Simulation summary

PBE0@PBE gives the (0 0 1) pyrite-type CdSe₂ surface (13.5 Å film) a theoretical Eg (direct) of 2.322 eV.
PET-OMAD-S (machine-learned potential) gives a Sb_{Nb} center in Hf₂NbN₃ [P3̄m1, no. 164] (1 in 4) a substitutional energy of 5.6 eV.
HSE06@PBE gives the (1 1 0) facet of stishovite (silica) (5.9 Å film) an ionization potential (IP) of 9.5 eV. In experiments on SiO2 (amorphous), the ionisation energy is 9.4 eV.
LAK gives the (1 0 0) potassium tetrafluorogallate surface [I4̄m2, no. 119] (3.7 Å film) (remark: doubtful: the result may owe much to the strain of another method's geometry) a theoretical Eg (direct) of 5.505 eV.
HSEsol gives the (0 1 0) Al₃InP₂Sb₂ surface [Cm, no. 8] (6.3 Å film) a theoretical Eg of 0.9 eV.
GGA-PBE gives a neutral Al-on-Ga antisite (site 1 of 2) in Ga2AlP3 [P3m1] (54-atom cell) a mean outward displacement of first-shell atoms from the defect site of -0.005 angstrom and a largest host-atom relaxation distance of 0.005 angstrom.
GGA-PBE gives InGa5P3As3 [P31m] a formation energy per atom of -0.3 eV per atom.
GGA-PBEsol predicts that Mg3Al2O6 [R3m] has a unit cell dimension a of 3.148 angstrom and a cell length c of 40.42 angstrom.
LDA gives the (10-10) surface of IrPt [R-3m] (5.5 Å film) an avg. NN distance rNN of 2.608 angstrom, a film thickness (nucleus to nucleus) of 4.534 angstrom and a minimum distance between any two atoms of 2.581 angstrom.
HSE gives the (0 1 0) Cd₃S₂Se surface [Imm2, no. 44] (12.6 Å film) an ionization potential (IP) of 6.4 eV.
PET-OMat-S+D3(BJ) (machine-learned potential) gives the (1 1 0) facet of hafnon (hafnium silicate) (9.4 Å film) a surface energy per unit area of 1.6 J m-2.
HSE06@PBE predicts that a sheet of PtSTe (remark: doubtful) has an ionization potential (IP) of 5.2 eV.
GGA-PBE predicts that the (11-20) surface of HfTaN2 [P-6m2] (7.6 Å film) has an avg. NN distance rNN of 2.121 angstrom, a film thickness (nucleus to nucleus) of 6.082 angstrom and a minimum distance between any two atoms of 2.016 angstrom.
HSEsol gives the (001) surface of galena (PbS) [Fm-3m] (15.0 Å film) a theoretical Eg (direct) of 1.271 eV. As measured, bulk PbS (rocksalt, Fm-3m) has a smallest direct gap of 0.41 eV (300 K, direct).
r²SCAN+rVV10 predicts that a sheet of TiOBr [Pmmn] (1 layer) has an avg. NN distance rNN of 2.197 angstrom, a thickness between the outermost atoms of 5.184 angstrom, a unit cell dimension a of 3.365 angstrom and a lattice parameter b of 4.012 angstrom.
TPSS gives WAu [Pm3̄m, no. 221] a near-Fermi-level density of states (DOS, window half-width ≈ 0.4 eV) of 1.147 states/eV per atom and an alloy formation energy referenced to the Im3̄m phases of tungsten and gold of 788.1 meV atom⁻¹.
LDA gives HfZrS₄ [Pc, no. 7] a directionally averaged hole effective mass (harmonic mean) of 0.354 mₑ.
r²SCAN+rVV10 gives GST124 [R3m, no. 160] a theoretical Eg of 0.2 eV.
GGA-PBEsol predicts that a Sb_{Si} center (site 6 of 6) in silicon carbide [Cm, no. 8] (1 in 12) has a unit cell dimension a of 16.27 angstrom, a lattice parameter b of 3.111 angstrom, a cell length c of 5.522 angstrom, an average distance from the dopant site to its 3 nearest neighbors of 2.091 angstrom and a ΔV_atom/V_atom of 3.387 %.
GGA-PBEsol gives a Ga_{In} center in indium nitride (1 in 18) a substitutional energy of -0.9 eV.
PBE+D3(BJ) gives Al3PAs2 [P3m1] (remark: doubtful: it includes the strain energy of another functional's geometry) a formation energy per atom of -0.5 eV per atom.
GGA-PBE predicts that the (0 0 1) HfWO₄ surface [P2₁, no. 4] (10.3 Å film) (remark: doubtful: it includes the strain energy of another functional's geometry) has a surface energy per unit area of 2.0 J m-2.
r²SCAN gives a sheet of BiSbSeTe₂ (remark: doubtful) an ionization potential (IP) of 5.1 eV.
r²SCAN gives Hf₈Zr₄Al₃Ga [Fmm2, no. 42] a crystallographic density Dx of 9.705 g/cm3, an avg. NN distance rNN of 3.019 angstrom, a unit cell dimension a of 9.930 angstrom, a lattice parameter b of 12.60 angstrom, a cell length c of 10.63 angstrom and a mean separation ⟨d⟩ between aluminum and its 12 closest neighbors of 3.081 angstrom.
PET-OMAD-S (machine-learned potential) gives the (1 1 0) NaAgCl₂ surface [P4/mmm, no. 123] (8.3 Å film) a surface energy per unit area of 0.2 J m-2.
r²SCAN predicts that ReO3-type tungsten trioxide has a cell volume per atom of 14 Å3/atom. Measurements on WO3 (P21/c) find a volume of 13.22 Å³/atom (diffraction).
r²SCAN+rVV10 predicts that In substituting for Ni in NiZrF6 [Fm-3m] (1 in 4) (remark: doubtful: the moment doesn't fit the electron count, so bands are partly filled on this k-mesh) has a total spin magnetic moment of the cell of 5.3 μ_B and a largest atomic spin magnetic moment of 1.556 μ_B.
GGA-PBEsol gives the (110) surface of LiAg2Ga [Fm-3m] (9.0 Å film) (remark: doubtful: it includes the strain energy of another functional's geometry) a surface energy per unit area of 0.9 J m-2.
PET-MAD-S 1.6 (machine-learned potential) predicts that W₂Mo₃ [C2/m, no. 12] has a cell volume per atom of 16 Å3/atom.
GGA-PBEsol predicts that the (1 1 0) Heusler MnCo₂Ge surface (4.0 Å film) has a WF of 4.6 eV.
LDA gives Mg2SnSiO6 [Cc] an average electron effective mass of 0.38 mₑ.
r²SCAN gives InGaNAs [P3m1, no. 156] a unit cell dimension a of 3.766 angstrom, a cell length c of 6.180 angstrom, a crystallographic density Dx of 5.981 g/cm3, an avg. NN distance rNN of 2.137 angstrom and a minimum distance between any two atoms of 1.954 angstrom.